When LiHfIrPb (F-43m) is calculated with HSE06, the computed band gap E$_g$ is 1.54 eV.
We ran r2SCAN+rVV10 on Ir2Se2BrCl (P2/m) and found that its magnetization M is 0.00 μB/atom.
We ran r2SCAN on Na$_2$KBrF$_2$ (P4/mmm) and found that its magnetization M is 0.00 μB/atom.
When CrPt (P63/mmc) is calculated with r2SCAN, the magnetization M is 0.00 μB/atom.
When Pb$_3$Rb$_2$O$_7$ (P2/m) is calculated with r2SCAN+rVV10, the formation energy per atom is -1.21 eV/atom.
We ran mBJ on Na3ScZrSe5 (Cm) and found that its computed mBJ band gap indirectness (E$_{dir}$ − E$_g$) is 0.09 eV.
When Be$_4$Ca$_2$Ge$_3$B$_6$ (P4/mmm) is calculated with PBE, the cell volume per atom is 12.8 Å3/atom.
We ran r2SCAN on V2O5 (P21) and found that its cell volume per atom is 10.4 Å3/atom. In the lab, V2O5 (Pmmn) shows a volume of 12.65 Å³/atom (diffraction).
We ran r2SCAN+U fit to orders, Monte Carlo on Rb3NiF5 (P4/mmm) (transition: Néel) and found that its Néel temperature from energy mapping is 72 K.
When CuDyGe (P6$_3$mc) is calculated with PBE, the cell volume per atom is 19.1 Å3/atom.
When Ruddlesden-Popper MnSr$_2$O$_4$ is calculated with r2SCAN+rVV10, the cell volume per atom is 12.6 Å3/atom. Measurements on MnSr2O4 (I4/mmm) find a volume of 12.80 Å³/atom (diffraction).
When Mn$_2$Ba$_2$Sb$_2$O (P6$_3$/mmc) is calculated with r2SCAN, the formation energy per atom is -1.39 eV/atom.